{"compound": "RbFeMo₂O₈", "space_group": "P3̄m1, #164", "method": "r²SCANh", "theoretical smallest valence-to-conduction band separation at the same k-point [eV]": 3.47}
{"compound": "rhombohedral Cs₄PbBr₆", "method": "B3LYP", "theoretical smallest valence-to-conduction band separation at the same k-point [eV]": 5.20, "lab value": "optical gap = 3.94 eV (single crystal, 295 K, optical absorption)"}